{"compound": "CaMgAu4", "space_group": "F-43m", "method": "r2SCAN meta-GGA", "E_form [eV/atom]": -0.51}
{"compound": "ITe₄", "space_group": "R3̄m", "system": "start: r²SCAN", "method": "G0W0@r2SCAN", "excited-electron lifetime at 2 eV from one-shot GW [fs]": 3.6, "G₀W₀ IMFP for 2 eV electrons [nm]": 2.0, "quasihole lifetime at 2 eV from one-shot GW [fs]": 4.7, "hole λ_inel (2 eV, G₀W₀) [nm]": 4.2, "G₀W₀ IMFP for 5 eV electrons [nm]": 4.0}
{"compound": "HfLiMg", "space_group": "P4/nmm", "method": "r2SCAN meta-GGA", "calculated bandgap [eV]": 0.00}
{"compound": "C₄CoSc₃", "space_group": "Immm", "expt.": "volume 11.11 Å³/atom (293 K, diffraction)", "method": "GGA-PBEsol", "volume per atom [Å³ per atom]": 10.8}
{"compound": "Na2W2O7", "space_group": "Cmc21", "method": "r2SCAN meta-GGA", "mass per unit volume [g/cc]": 6.32, "signed distance to the hull of all other phases (positive above) [meV atom⁻¹]": 9, "E_coh per atom [eV/atom]": 5.78}
{"compound": "HfPtSn", "space_group": "F4̄3m", "system": "gap: G0W0, wavelength: 365, period: 100, width: 30, height: 150", "method": "Meep, on r2SCAN with the gap of G0W0@r2SCAN", "wire-grid extinction ratio (ER) at λ = 365 nm [dB]": 48.8, "wire-grid polarizer transmittance at 365 nm [%]": 58}
{"compound": "MoNbO₅", "space_group": "Cm", "method": "r2SCAN+U", "bulk elastic modulus [GPa]": 136}
{"compound": "O₆V₅", "space_group": "P1̄", "method": "r2SCAN+U", "bulk elastic modulus [GPa]": 171}
{"compound": "SnTaS2", "space_group": "R-3m", "method": "r2SCAN meta-GGA", "E_form [eV/atom]": -0.82}
{"compound": "Mg(OH)Br", "space_group": "P63mc", "method": "r2SCAN+rVV10", "highest directional κ_L at 300 K (r2SCAN+vdW) [W/mK]": 6.7}
{"compound": "Nd₃Th", "space_group": "Pm3̄m", "method": "r2SCAN+rVV10", "volume per atom [Å³ per atom]": 33.8}
{"compound": "InK₃Sb₂", "space_group": "Ibam", "system": "temperature: 300", "method": "Boltzmann equation in PET-MAD, on a structure that the potential relaxed and DFT didn't", "Tr(κ_L)/3 at 300 K (BTE, ML interatomic potential) [W/mK]": 0.55, "MLIP-BTE lattice thermal conductivity κ_L in the best-conducting direction at 300 K [W/mK]": 0.62, "lattice thermal conductivity along the least conductive direction at 300 K (BTE, machine-learned potential) [W/mK]": 0.44, "MLIP-based Boltzmann-transport lattice thermal conductivity anisotropy (highest/lowest direction) at 300 K": 1.41, "Tr(κ_L)/3 of the isotope-pure crystal at 300 K from the phonon Boltzmann equation with an ML interatomic potential [W/mK]": 0.55, "MLIP-predicted mean relative line width of the phonon modes at 300 K from the Peierls-Boltzmann equation [%]": 4.90}
{"compound": "Ni₃PdSi₄", "space_group": "P2₁/m", "method": "r2SCAN meta-GGA", "E_form [eV/atom]": -0.46}
{"compound": "Cr₂Mn₂Ni₂O₉", "space_group": "P3̄c1", "method": "r2SCAN+U", "shear elastic modulus [GPa]": 116, "E [GPa]": 297}
{"compound": "As₃Sc₄Te", "space_group": "P6₃/mmc", "method": "r2SCAN meta-GGA", "E_form [eV/atom]": -1.58}
{"compound": "Li4Au2Te3", "space_group": "P-3m1", "method": "r2SCAN+D4", "mass per unit volume [g/cc]": 6.55, "signed distance to the hull of all other phases (positive above) [meV atom⁻¹]": 91}